Calculated properties

NiCoPt2Ge2 (space group P-4m2, tetragonal) | DFT (PBEsol) | cell volume per atom 13.3 Å³/atom
hcp Ga | DFT (r2SCAN) | cell volume per atom 17.9 Å³/atom; vs experiment: Ga (Cmcm): volume = 18.68 Å³/atom (257 K, diffraction)
CS2 (space group P42/mnm), at 2 GPa | HSE06+D3 | unit-cell parameter a 4.948 angstrom | unit-cell parameter c 5.740 angstrom | mass density 1.799 g cm⁻³ | average nearest-neighbor distance ⟨dNN⟩ 1.538 angstrom | shortest C–neighbor distance in the first coordination shell 1.538 angstrom | longest center-to-vertex distance in the C coordination polyhedron 1.538 angstrom; vs experiment: CS2 (Cmce) at ambient pressure: density = 1.554 g/cm³
Hg3Zn2Te5 (space group I-4m2, tetragonal) | DFT (PBEsol) | c44 20.90 GPa | ν_VRH 0.340 | isotropic aggregate VP 3.045 km/s | transverse wave speed cT in a polycrystalline solid 1.500 km/s | Debye characteristic temperature from elastic data 158.2 K
NiFe2W (space group P4/mmm, tetragonal), (001)-plane biaxial strain: +1.6% | DFT (PBEsol) | unit-cell parameter a 3.667 angstrom | unit-cell parameter c 3.442 angstrom | mass density 12.71 g cm⁻³ | average nearest-neighbor distance ⟨dNN⟩ 2.515 angstrom | shortest Fe–neighbor distance in the first coordination shell 2.515 angstrom | longest center-to-vertex distance in the Fe coordination polyhedron 2.593 angstrom
ReSnTeS2Se (space group Cm) | r2SCAN+rVV10 | cell volume per atom 23.7 Å³/atom
GaNbZr (space group I4/mmm, tetragonal), +3% uniaxial deformation along [110], cell otherwise fixed | DFT (r2SCAN) | computed band-gap energy 0.00 eV
In2Ga5P6Sb (space group R3m) | PET-OMat-S (machine-learned potential) | c44 21.88 GPa | ν_VRH 0.291 | HV (empirical estimate) 4.612 GPa | isotropic aggregate VP 4.829 km/s | transverse wave speed cT in a polycrystalline solid 2.621 km/s | Debye characteristic temperature from elastic data 303.4 K
Ni5Ba6O15 (space group R32, rhombohedral), at 9 gigapascals | DFT (PBEsol) | cell volume per atom 12.6 Å³/atom
Hf4CN (space group Cmmm, orthorhombic) | LAK | average DOS within approximately ±0.2 eV of the Fermi level 0.381 states/eV per atom
CBrN (space group Pmmn, orthorhombic), (010)-plane biaxial strain: -0.8% | PET-OMat-S+D3(BJ) (machine-learned potential) | cell volume per atom 22.0 Å³/atom
RhCuZrMg (space group P-42m, tetragonal) | MACE-MPA-0 (machine-learned potential) | shear modulus (VRH average) 35.00 GPa | aggregate Young's modulus Y (VRH) 94.14 GPa | c11 130.5 GPa | c12 86.47 GPa | c13 85.79 GPa | c33 134.0 GPa
LuIrAl (space group P-62m), -2.4% biaxial strain in the (0001) plane | PET-OMAD-S (machine-learned potential) | frequency of the lowest Γ-point optical mode (negative values denote imaginary frequencies) 82.10 1/cm
CdCaOS (space group P6_3mc, hexagonal), uniaxial [0001] strain of +1% | DFT (LDA) | cell volume per atom 18.5 Å³/atom
C5H13Cl3N2Cd (space group P2_1, monoclinic) | SevenNet-0+D3(BJ) (machine-learned potential) | cell volume per atom 11.0 Å³/atom
Al2ZnO4 spinel (space group Fd-3m, cubic), uniaxial [110] strain of -1% | PET-OMat-S (machine-learned potential) | elastic strain energy 0.881 meV per atom | σ (uniaxial, tension positive) -2.882 GPa
ZnCu2I4 (space group Fmm2, orthorhombic) | DFT (r2SCAN) | mass density 5.300 g cm⁻³ | average nearest-neighbor distance ⟨dNN⟩ 2.615 angstrom | unit-cell parameter a 8.583 angstrom | b-axis lattice constant 8.585 angstrom | unit-cell parameter c 11.91 angstrom | mean Zn-site bond distance (CN = 4) 2.632 angstrom
GaBSbAs (space group Pmm2, orthorhombic) | v2-sregTM | optical reflectivity at a wavelength of 589 nm 39.55 % | index of refraction n for 589 nm light 4.309 | optical constant k at λ = 589 nm 0.574 | index of refraction n for 193 nm light 1.103 | optical constant k at λ = 193 nm 2.700
baddeleyite (ZrO2), strained +3% in shear between [010] and [100] | DFT (r2SCAN) | elastic strain energy 4.355 meV per atom | shearing stress 3.921 GPa
NbO2 (space group Fm-3m, cubic) | r2SCAN+SOC | cell volume per atom 10.2 Å³/atom; vs experiment: NbO2 (I41/a): volume = 11.72 Å³/atom (diffraction)
Co3WMo (space group Cc, monoclinic) | DFT (PBEsol) | mass density 12.48 g cm⁻³ | average nearest-neighbor distance ⟨dNN⟩ 2.367 angstrom | unit-cell parameter a 5.033 angstrom | b-axis lattice constant 8.167 angstrom | unit-cell parameter c 6.418 angstrom | lattice angle β of the conventional cell 112.9 °
Pd2NpSi2 (space group I4/mmm, tetragonal) | HISS | computed band-gap energy 0.00 eV
andalusite (Al2SiO5), strained +3.6% in shear between [100] and [001] | PET-MAD-S 1.6 (machine-learned potential) | elastic strain energy 3.460 meV per atom | shearing stress 2.859 GPa
PdHf (space group P4/nmm, tetragonal) | hybrid DFT (HSE06) | cell volume per atom 18.3 Å³/atom